Formula	Space group	System	measured	Functional	Volume [A^3/atom]
NiAs-type titanium monosulfide	-	-3.6% uniaxial strain along [1-100]	unstrained TiS (P63/mmc): volume = 15.18 Å³/atom (diffraction)	DFT (PBEsol)	14.0
Mg6PtAg	I4/mmm	-	-	HISS+SOC	19.4
MgNb2Rh3	P4/mmm	-	-	r2SCAN meta-GGA	15.4
Nb3Co2Mg3	P-62m	-	-	DFT (PBEsol)	16.2
Ni7Hg	Fm-3m	-	-	DFT (PBEsol)	11.5
AgScSe2	R-3m	-	-	SCAN+rVV10	25.9
RaCd2Sb2	P-3m1	at 4 GPa	-	DFT (PBEsol)	30.1
In2Ga2SbAs3	R3m	-	-	r2SCAN+D4	26.8
La2CoRhSi6	Amm2	-	-	MACE-MPA-0 (machine-learned potential)	17.6
Ca2CdIBr5	Cm	+2.4% uniaxial strain along [010]	-	vdW-DF-C09	30.3
Sc2ZrInO	P4/mmm	-	-	vdW-DF2	19.0
Ta4Cr3	P6/mmm	+1.2% uniaxial strain along [0001]	-	r2SCAN meta-GGA	15.4
zinc-blende gallium nitride	F-43m	+0.75% uniaxial strain along [111]	unstrained GaN (P63mc): volume = 11.52 Å³/atom (diffraction)	Stillinger-Weber (force field)	11.5
B1 barium oxide	-	at 2 GPa	-	LC-ωPBE	20.5
Ti6CuPd	Pm-3	-	-	EAM (force field)	17.1
Al2SnS	I-42d	-	-	PET-OMAD-S (machine-learned potential)	24.5